With drift-diffusion with HSE06 capture coefficients and radiative matrix elements, we obtain for Ba in a 30 nm thick Ga₂₅In₁₁N₃₆ layer a log10 of the internal quantum efficiency at 10 A/cm² of 1.47 %.
Calculations on InTcO₄(TeO₃) in P3̄ with HSE06+D3 yield a volume of 16.2 Å³/atom.
Calculations on Mg/In co-doped cubic GaN (10^16.2 cm⁻³ Mg, 10^19 cm⁻³ In) annealed at 1050 °C after growth at 1050 °C, anion share 1 and a hydrogen pressure of 10^0 bar with VASP (PBEsol) (remark: hydrogen from H2 or its compound with the anion, whichever gives it the lower chemical potential) yield an acceptor level of 0.127 eV.
Calculations on KCu₄Sn₂ in R3̄m with r2SCAN yield a computed band gap of 0.00 eV.
Calculations on Pd₂Pt₂In in C2/m with r2SCAN yield a density of 15.00 g/cm³, an energy above competing phases of 31 meV/atom, a cohesive energy of 4.76 eV/atom and a states at Fermi level of 0.72 per eV per atom.
Calculations on B1 CsH with r2SCAN yield a volume of 32.5 Å³/atom. In the lab, it shows a volume of 32.40 Å³/atom (diffraction).
With r2SCAN, we obtain for the (331) face of half-Heusler MgPdSb in F4̄3m a surface energy of 0.96 J/m2.
Calculations on Th₃S₂ in I4/mmm with PBE yield a volume of 26.4 Å³/atom.